Computed values

| crystal | space group | system | method | remark | c-axis unscreened plasma energy [eV] | experiment |
|---|---|---|---|---|---|---|
| AlNaSi | P4/nmm | - | GGA-PBEsol | doubtful | 0.394 | - |
| WC-type niobium nitride | P-6m2 | at 3 gigapascals | GGA-PBEsol | doubtful | 1.438 | NbN (Fm-3m): plasma energy = 8.89 eV (film, Drude-Lorentz fit to a published dielectric function) |
| Si4TaW | P4/mmm | - | r²SCAN | doubtful | 2.308 | - |
| CHfNW | P3m1 | using the NbWCN cell parameters | r²SCAN | doubtful | 1.192 | - |